DFT results

As measured, AgO4I (tetragonal, I41/a) has a density of 5.68 g/cm³. When AgO4I (space group I-42m) is calculated with PBE+D3(BJ), the lattice constant a is 5.219 Å and the density is 5.052 g/cm³.
When Ba2LaTaO6 (space group R-3) is calculated with DFT (PBE), the lattice constant a is 6.199 Å, the lattice constant c is 14.94 Å, the density is 6.917 g/cm³, the mean distance to the nearest neighbour is 2.205 Å, the shortest distance from O to its first shell of neighbours is 2.021 Å and the longest distance from O to its first shell of neighbours is 2.021 Å.
We ran DFT (PBEsol) on GeSi4C (space group P3m1) (ε_biax = -2% in the (0001) plane) and found that its lattice constant a is 3.540 Å, its lattice constant c is 9.145 Å, its density is 3.296 g/cm³, its mean distance to the nearest neighbour is 2.120 Å, its shortest distance from Si to its first shell of neighbours is 1.904 Å and its longest distance from Si to its first shell of neighbours is 2.368 Å.
When K4DyNi2Se6 (space group C2) is calculated with DFT (PBE), the lattice constant a is 7.351 Å, the lattice constant b is 12.67 Å, the lattice constant c is 8.485 Å and the β of the conventional cell is 107.0 °.
In experiments on Mg3MnNi2 (Fd-3m), a = 11.56 Å (Ti2Ni type, powder, X-ray and neutron diffraction). We ran DFT (PBE) on Mg3MnNi2 (space group Fd-3m) and found that its lattice constant a is 11.45 Å.
When Mn2Al2PbGe (space group P4mm) is calculated with DFT (LDA), the lattice constant a is 3.986 Å, the lattice constant c is 5.931 Å, the density is 7.818 g/cm³ and the mean distance to the nearest neighbour is 2.522 Å.
We ran DFT (PBE) on Co4Ge7Si (space group C2) and found that its lattice constant a is 10.84 Å, its lattice constant b is 5.640 Å, its lattice constant c is 5.639 Å, its density is 7.440 g/cm³, its mean distance to the nearest neighbour is 2.441 Å and its β of the conventional cell is 90.10 °.
We ran DFT (PBEsol) on ordered Mg0.25Cd0.25Zn0.5O (space group Amm2) (ε_[010] = -0.8%, uniaxial) and found that its lattice constant a is 3.331 Å, its lattice constant b is 7.791 Å, its lattice constant c is 8.274 Å, its density is 5.127 g/cm³, its mean distance to the nearest neighbour is 1.988 Å and its shortest distance from Cd to its first shell of neighbours is 2.120 Å.
In experiments on HfPtSi (Pnma), a = 6.549, b = 3.883, c = 7.506 Å (diffraction, on the paper's own axes). When HfPtSi (space group Pnma) is calculated with DFT (PBEsol), the lattice constant a is 6.531 Å, the lattice constant b is 3.866 Å, the lattice constant c is 7.500 Å, the density is 14.09 g/cm³, the mean distance to the nearest neighbour is 2.549 Å and the shortest distance from Pt to its first shell of neighbours is 2.463 Å.
As measured, Co2P (Pnma) has a = 5.646, b = 3.513, c = 6.608 Å (diffraction, on the paper's own axes). As measured, unstrained Co2P (Pnma) has a density of 7.55 g/cm³ (X-ray). We ran DFT (PBEsol) on dicobalt phosphide (Co2P) (space group Pnma) (ε_biax = +1.2% in the (100) plane) and found that its lattice constant a is 5.322 Å, its lattice constant b is 3.510 Å, its lattice constant c is 6.610 Å, its density is 8.005 g/cm³, its mean distance to the nearest neighbour is 2.179 Å and its shortest distance from Co to its first shell of neighbours is 2.146 Å.
We ran PBE+D3(BJ) on LaLiOS (space group P4/nmm) and found that its lattice constant a is 3.982 Å, its lattice constant c is 8.553 Å, its density is 4.749 g/cm³ and its mean distance to the nearest neighbour is 2.383 Å.
We ran DFT (PBEsol) on IrCo5 (space group C2/m) (ε_[100] = +1%, uniaxial) and found that its lattice constant a is 8.374 Å, its lattice constant b is 2.535 Å, its lattice constant c is 6.957 Å, its density is 12.07 g/cm³, its mean distance to the nearest neighbour is 2.445 Å and its shortest distance from Ir to its first shell of neighbours is 2.535 Å.
We ran DFT (PBEsol) on Zr10CrSb5 (space group I422) and found that its lattice constant a is 11.07 Å, its lattice constant c is 5.488 Å, its density is 7.768 g/cm³, its mean distance to the nearest neighbour is 2.827 Å, its shortest distance from Sb to its first shell of neighbours is 2.744 Å and its longest distance from Sb to its first shell of neighbours is 3.264 Å.
As measured, ScAlO3 (perovskite, Pnma) has a density of 4.28 g/cm³. We ran DFT (PBEsol) on ScAlO3 (space group R32) and found that its lattice constant a is 5.064 Å, its lattice constant c is 13.57 Å, its density is 3.966 g/cm³, its mean distance to the nearest neighbour is 1.956 Å, its shortest distance from Sc to its first shell of neighbours is 2.009 Å and its longest distance from Sc to its first shell of neighbours is 2.195 Å.
We ran PBE+U on RbZnCrF6 (space group Imma) and found that its lattice constant a is 7.320 Å, its lattice constant b is 7.445 Å and its lattice constant c is 10.58 Å.
We ran DFT (PBEsol) on AgPb3 (space group P63/mmc) and found that its lattice constant a is 6.755 Å, its lattice constant c is 5.381 Å, its density is 11.39 g/cm³ and its mean distance to the nearest neighbour is 3.279 Å.